DFT results

1. Mn$_6$ScSn$_6$ (P6/mmm): GGA-PBE density of states within about 0.4 eV of the Fermi energy 0.576 states/eV per atom, spin polarization P close to the Fermi level -15.78 %, maximum site-projected spin moment 2.333 Bohr magnetons [observed: ordered moment = 2.15 μB (powder, for Mn, 2 K, neutron diffraction)]
2. GeNb$_2$Si$_7$Ti$_6$ (Pmmm), external pressure of 6 GPa: rSCAN density of states within about 0.4 eV of the Fermi energy 0.535 states/eV per atom
3. NbSTe (P3m1): PBE+D3(BJ) (remark: doubtful) density of states within about 0.4 eV of the Fermi energy 0.795 states/eV per atom
4. Ag$_5$O$_6$Pb$_2$ (P-31m), -1.5% (11-20) biaxial strain, out-of-plane dimension fixed: GGA-PBE density of states within about 0.4 eV of the Fermi energy 0.111 states/eV per atom, strain energy 5.459 meV atom⁻¹, average in-plane normal stress (+ tensile, − compressive) -3.472 GPa
5. Hf$_2$N$_6$VZr$_3$ (C2), +3% strain applied along the [010] axis: GGA-PBE density of states within about 0.4 eV of the Fermi energy 0.369 states/eV per atom
6. InAgSe (Pmmm), at 15 GPa: r²SCAN density of states within about 0.4 eV of the Fermi energy 0.344 states/eV per atom
7. HfSi$_4$Ti$_3$ (P2$_1$/m), +3% (001) biaxial strain: RPBE density of states within about 0.4 eV of the Fermi energy 0.442 states/eV per atom
8. HfMo2N3 (C2/m): GGA-PBEsol density of states within about 0.4 eV of the Fermi energy 0.343 states/eV per atom, G$_{Hill}$ 209.6 GPa, aggregate Young's modulus Y (VRH) 519.2 GPa, ν (Hill average) 0.238, longitudinal wave velocity of the polycrystalline aggregate 7.452 km s⁻¹, S-wave velocity of the polycrystalline material 4.367 km s⁻¹
9. Li$_2$MnO$_8$Ta$_3$ (R3m): rSCAN density of states within about 0.4 eV of the Fermi energy 0.276 states/eV per atom, spin polarization P close to the Fermi level 8.03 %, maximum site-projected spin moment 4.311 Bohr magnetons
10. CrF$_{12}$K$_4$Pt (R-3m), +1.5% (0001) biaxial strain: GGA-PBE (remark: doubtful) density of states within about 0.4 eV of the Fermi energy 0.218 states/eV per atom, spin polarization P close to the Fermi level 97.66 %
11. CGe$_{11}$ (Cm): GGA-PBEsol density of states within about 0.4 eV of the Fermi energy 0.120 states/eV per atom
12. MoTe$_4$W (P2$_1$/m), shear strain of +3% between the [010] and [001] directions: PBE+D3(BJ) density of states within about 0.4 eV of the Fermi energy 0.336 states/eV per atom, strain energy 2.890 meV atom⁻¹, shear stress σ$_s$ 1.248 GPa
13. MnFe2PdNi8 (P4mm): GGA-PBEsol density of states within about 0.4 eV of the Fermi energy 0.844 states/eV per atom, spin polarization P close to the Fermi level -43.04 %, maximum site-projected spin moment 3.251 Bohr magnetons
14. AsP2 (C2/m): r2SCAN+rVV10 density of states within about 0.4 eV of the Fermi energy 0.331 states/eV per atom
15. Re$_2$SSe$_3$ (P-6m2): GGA-PBE density of states within about 0.4 eV of the Fermi energy 0.681 states/eV per atom
16. CuNi$_2$Sn (P3m1), -3% (0001) biaxial strain: r²SCAN density of states within about 0.4 eV of the Fermi energy 0.518 states/eV per atom, strain energy 25.32 meV atom⁻¹, average in-plane normal stress (+ tensile, − compressive) -10.65 GPa